First-principles data

| Crystal | Space group | Case | Functional | Remark | Result | experimental value |
|---|---|---|---|---|---|---|
| Mo2SeTe3 | P-6m2 | - | HSE06@PBE | - | calculated direct band gap 1.107 eV | - |
| TiSn3Se8 | P-3m1 | +1% uniaxial strain along [1-100] | PBE+D3(BJ) | - | mean transverse normal strain -0.324 % | - |
| TaNbAsP | Imm2 | -0.8% uniaxial strain along [010] | DFT-PBEsol | - | density of states within about 0.2 eV of the Fermi energy 0.146 states/eV per atom; E_strained − E_unstrained 0.725 meV/atom; uniaxial stress (+ tensile, − compressive) -1.719 GPa | - |
| Pt6GeSi2 | P-62m | +1% biaxial strain in the (0001) plane | PET-OMat-S (machine-learned potential) | - | cell volume per atom 15 Å³/atom | - |
| Cd4SSeTe2 | Pmm2 | - | DFT-PBEsol | doubtful | density of states within about 0.2 eV of the Fermi energy 0.246 states/eV per atom | - |
| trigonal AlB2GaN4 | P3m1 | - | rev-vdW-DF2 | - | cell volume per atom 8 Å³/atom | - |
| orthorhombic MoO6W | Pmm2 | - | DFT-r2SCAN | doubtful: it includes the strain energy of another functional's geometry | formation energy per atom -2.2 eV per atom | - |
| LiNbO3-type zinc metastannate | - | +1% uniaxial strain along [11-20] | rigid-ion Morse (force field) | - | cell volume per atom 11 Å³/atom | - |
| brookite (titanium dioxide) | - | +0.5% biaxial strain in the (001) plane | GFN1-xTB (tight binding) | - | hole eff. mass (directional harmonic avg.) 2.770 mₑ; E_strained − E_unstrained 0.447 meV/atom; mean in-plane stress (negative in compression) 1.377 GPa | unstrained TiO2 (anatase, I41/amd): hole mass = 0.8 m_e |
| hexagonal germanium | P63/mmc | - | rev-vdW-DF2 | - | density of states within about 0.2 eV of the Fermi energy 0.441 states/eV per atom | - |
| trigonal AlGaIn2N4 | P3m1 | at 9 GPa | GW (G0W0 from PBE) | - | calculated band gap 1.4 eV | - |
| trigonal SSeV | P3m1 | - | AM05 | doubtful | magnetic moment per atom 0.0 μ_B/atom | - |
| MoGaAs | I4mm | -1.6% biaxial strain in the (110) plane | PET-OMAD-S (machine-learned potential) | - | cell volume per atom 15 Å³/atom | - |
| triclinic HfO8Zr3 | P1 | - | DFT-r2SCAN | - | a-axis length 5.140 angstrom; cell length b 5.212 angstrom; c 5.315 angstrom; mass per unit volume 6.858 g cm⁻³; mean nearest-neighbour distance 2.083 angstrom | - |
| hexagonal Ga3N8V3 | P-6 | +0.8% uniaxial strain along [11-20] | DFT-r2SCAN | - | cell volume per atom 13 Å³/atom | - |
| cubic Al4CaMgO8 | F-43m | - | MACE-MPA-0 (machine-learned potential) | - | incompressibility 167 GPa | - |
| fcc ruthenium | - | - | r²SCAN+rVV10 | - | incompressibility 342 GPa | Ru (P63/mmc): bulk modulus = 320.8 GPa (300 K) |
| Li2SnMoO6 | R-3 | -3% biaxial strain in the (0001) plane | DFT (LDA) | - | out-of-plane strain normal to (0001) 2.639 % | - |
| Ni2Ge | P63/mmc | at 20 GPa | DFT-PBEsol | - | density of states within about 0.2 eV of the Fermi energy 0.546 states/eV per atom | - |
| Zr4GeSb7 | Pm | +1.6% biaxial strain in the (001) plane | DFT (LDA) | - | density of states within about 0.4 eV of the Fermi energy 0.331 states/eV per atom | - |
| hexagonal N2TaV | P-6 | - | DFT-PBEsol | doubtful: it includes the strain energy of another functional's geometry | formation energy per atom -1.3 eV per atom | - |
| trigonal AsGa3Sb2 | P3m1 | - | PBE+D3 | doubtful | density of states within about 0.2 eV of the Fermi energy 0.036 states/eV per atom | - |
| BiSbI6 | - | sheet, -2% uniaxial strain along a shortest lattice vector | DFT-PBE | - | mean nearest-neighbour distance 3.064 angstrom; geometric thickness (center to center of the outermost atoms) 3.633 angstrom; d_min(I–first shell) 3.055 angstrom; distance from I to its farthest first-shell neighbor 3.119 angstrom; in-plane transverse strain 0.691 % | - |
| In3PAs2 | P3m1 | - | DFT-r2SCAN | - | calculated direct band gap 0.331 eV | In3PAs2 (alloy, F-43m): band gap = 0.7 eV (0 K, transmission edge and photoluminescence) |